Calculated properties

Task: estimate the r²SCAN result for orthorhombic Sc2YS4(111) (Cmmm).
Answer: surface energy γ 0.6 J/m²

Task: estimate the perturbation theory (r2SCAN) result for orthorhombic Ca3Li4P4 (Immm).
Answer: AMSET input high-frequency relative permittivity 8.1

Q: What does r²SCAN give for Sr2Ca2Bi2O (I4/mmm)?
A: The volume is 29 Å³ per atom.

Task: estimate the r²SCAN result for tetragonal HgAg2SiSe4(001) (I-42m).
Answer: E_vac − E_VBM 5.1 eV

Task: estimate the r²SCAN result for trigonal CdCaSeS(10-13) (P3m1).
Answer: surface energy γ 0.5 J/m²

Task: estimate the r2SCAN+rVV10 result for rhombohedral BiIn2Te (R-3m).
Answer: product of bulk resistivity and electron mean free path 16.2 10⁻¹⁶ Ω m², ρλ along the best axis 15.5 10⁻¹⁶ Ω m², ρλ figure of merit along the least favorable axis 18.1 10⁻¹⁶ Ω m² and transport spin polarization (negative if minority spins dominate) 0.00 %

Measurements on Mn3(AsO4)2 (P21/c) find a volume of 13.01 Å³/atom (293 K, diffraction).
Q: What does r2SCAN+U give for tetragonal manganese(II) arsenate (I-4)?
A: The volume is 12 Å³ per atom.

Task: estimate the AMSET without the carriers' screening of phonons (r2SCAN's bands fitted to HSE06's, with spin-orbit coupling) result for monoclinic Zn2HgSe3 (Cc).
Answer: AMSET-calculated electron mobility μ_e at 600 K 166 cm²/(V s), peak n-type thermoelectric power factor S²σ at 600 K from AMSET 3.7 μW/(cm K²), S (AMSET, n_e = 10¹⁹ cm⁻³, T = 600 K) -132 μV/K, zT_max (n-type, 600 K, assumed κ_lat) 0.19, second-best-axis μ_n at 600 K computed with AMSET 164 cm²/(V s) and Fröhlich scattering rate for electrons in the pristine material at 600 K 85.7 per ps

Q: What does r²SCAN give for cubic Tl2SeCl6(211) (Fm-3m) (remark: perhaps lowered by a distortion)?
A: The surface energy γ is 0.1 J/m².

Task: estimate the r2SCANh result for rhombohedral GaZnLuO4 (R3m).
Answer: ΔH_f -2.6 eV/atom

Q: What does an independent-particle absorption spectrum (r2SCAN+rVV10, shifted to G0W0's gap) give for SbAsTe3 (C2/m) (remark: by direct transitions alone, 0.12 eV above the indirect gap)?
A: The photon energy at which the absorption coefficient reaches 1 μm⁻¹ is 0.54 eV.

Q: What does r²SCAN give for monoclinic La4C5Cl2 (C2/m)?
A: The magnetic moment is 0.0 μB/atom.